Simulation summary

- Sn3SiGe4 [P3m1]: PBE+D3+SOC DOS near E_F (about ±0.2 eV) 0.080 states/eV per atom
- SiO2 (silica) [#181], +1.6% equibiaxial strain in (0001): DFT-PBEsol cell volume per atom 14 Å³ per atom [lab value: unstrained SiO2 (P6222): volume 13.23 Å³/atom (diffraction)]
- Ge3Si3N8 [#166]: RPBE harmonic mean of the directional hole effective masses 0.819 m_0
- In3Ga2BN6 [P3m1], at 5 GPa: DFT-PBE cell volume per atom 13 Å³ per atom
- Ga2PSb [#115], P-4m2 ordering, 50% unlike pairs: HSE06@PBE calculated direct gap E_g,dir 0.801 eV
- ZnCdMg4O6 [#10], at 8 GPa: HSE06@PBE calculated direct gap E_g,dir 4.523 eV
- SiSn [#221]: GFN1-xTB (tight binding) cell volume per atom 17 Å³ per atom
- GaInSeTe [#164], +1% equibiaxial strain in (0001): PBE+D3(BJ) strain energy 1.253 meV atom⁻¹, average in-plane stress (σ_xx + σ_yy)/2 (tensile > 0) 0.719 GPa
- Hf2ZrTaSe8 [P2/m], -0.5% uniaxial strain along [010]: DFT-r2SCAN (remark: doubtful) DOS near E_F (about ±0.4 eV) 0.239 states/eV per atom
- PtS2 (platinum disulfide) [#164]: optB88-vdW (remark: doubtful: it relaxed to a cell whose proportions differ from the given one's by over 8%) cell volume per atom 19 Å³ per atom [lab value: volume 18.26 Å³/atom (diffraction)]
- Si2C [P3m1], at 6 GPa: DFT-PBE DOS near E_F (about ±0.4 eV) 0.150 states/eV per atom
- Pb4Pd [#68], +0.5% [010] uniaxial strain: DFT-PBEsol lattice parameter a 6.711 Å, cell parameter along the b axis 12.26 Å, c-axis lattice parameter 6.544 Å, density 11.54 g cm⁻³, mean nearest-neighbour distance 2.862 Å, shortest Pd nearest-neighbour distance 2.862 Å
- MgSrSe2 [#166], +1.5% equibiaxial strain in (0001): HSE06@PBE calculated direct gap E_g,dir 3.096 eV
- Nb3V3Ru2 [R3m]: PET-OMat-S (machine-learned potential) cell volume per atom 15 Å³ per atom
- NbTaCN [#186], +1.6% equibiaxial strain in (0001): PET-OMat-S (machine-learned potential) strain energy 8.977 meV atom⁻¹, average in-plane stress (σ_xx + σ_yy)/2 (tensile > 0) 7.791 GPa
- MoHfS5 [#107], at 3 GPa: LAK DOS near E_F (about ±0.2 eV) 0.480 states/eV per atom